Computed values

| compound | space group | system | theory | theoretical energy gap [eV] | experimental value |
|---|---|---|---|---|---|
| MoTaC2 | P63/mmc | - | rev-vdW-DF2 | 0.00 | - |
| ScInZr2B4 | Cmmm | - | HSE06 | 0.00 | - |
| ordered Cd0.2Zn0.8Te | No. 156 | - | DD-RSH-CAM | 2.17 | - |
| orthorhombic GeS | No. 62 | [001] axis strained by +1.6%, remaining dimensions unchanged | r2SCANh | 1.86 | unstrained GeS (Pnma): band gap = 1.59 eV (single crystal, room-temperature absorption) |
| Al4As3BSb2 | No. 8 | at the lattice parameters of Ga4BAs3Sb2 | GW (G0W0@HSE06) | 1.51 | - |
| AgLiRh4 | No. 47 | sheared by +2.4% between the [010] and [001] axes | HSE06 | 0.00 | - |
| Hg2S3SeSi | No. 1 | - | r2SCANh | 1.96 | - |
| Al2CF2 | No. 164 | - | optB88-vdW | 1.13 | - |
| Ag5Sc | No. 123 | - | LDA | 0.00 | - |
| Au3RbSi | No. 160 | ε_biax = +1.5% in the (11-20) plane, all other strains zero | rSCAN | 0.17 | - |
| InO4Rh | No. 14 | - | PBEsol+DMFT | 0.00 | - |
| TiZr5 | C2/m | - | HSE06 | 0.00 | - |
| Cl6InLi2Na | No. 146 | -1.6% (10-10) biaxial strain | r2SCAN | 4.35 | - |
| ordered Ga0.5Al0.5As | No. 10 | - | M06-2X | 2.68 | - |
| Cl6InSeTl | No. 82 | - | GW (G0W0@HSE06) | 3.95 | - |
| BaBi2CaZn | No. 36 | +1.5% (001) biaxial strain | HSE12 | 0.54 | - |